HSE06 run on B2 MnPd (space group Pm-3m), (111) in-plane biaxial strain of -2% (remark: not the ground state) finished: cell volume per atom = 15 A^3/atom; vs experimental value: unstrained MnPd (Pm-3m): volume 15.63 Å³/atom (diffraction)
MACE-MPA-0 (machine-learned potential) run on LiCoN (space group Pmn21), +3% biaxial strain in the (010) plane finished: cell volume per atom = 10 A^3/atom
SevenNet-0+D3(BJ) (machine-learned potential) run on hexagonal CCsFO3Pb (space group P-6m2) finished: cell volume per atom = 18 A^3/atom; vs experimental value: volume 18.35 Å³/atom (293 K, diffraction)
HSE06 run on triclinic AlGaMgS3Se (space group P1) finished: cell volume per atom = 23 A^3/atom
PET-MAD-S 1.6 (machine-learned potential) run on Hg6STe5 (space group P3m1) finished: cell volume per atom = 34 A^3/atom
PBEsol run on trigonal As2Ba3S8 (space group P-3m1) finished: cell volume per atom = 26 A^3/atom
PBEsol run on monoclinic AgBa2MoO6 (space group C2/m) finished: cell volume per atom = 14 A^3/atom
PBEsol run on hexagonal MgPdZr (space group P-62m) finished: cell volume per atom = 19 A^3/atom
PBEsol run on Ca4PdO6 (space group R-3c) finished: cell volume per atom = 12 A^3/atom
PET-OMat-S+D3(BJ) (machine-learned potential) run on triclinic C18H16N2O4 (space group P-1), at 4.5 GPa finished: cell volume per atom = 8 A^3/atom; vs experimental value: C18H16N2O4 (P-1) at ambient pressure: volume 9.92 Å³/atom (293 K, diffraction)
r²SCAN run on monoclinic lithium ruthenate (space group C2/m) finished: cell volume per atom = 8 A^3/atom
PET-OMat-S (machine-learned potential) run on ZrTiVN3 (space group P3m1), -4.5% biaxial strain in the (11-20) plane finished: cell volume per atom = 10 A^3/atom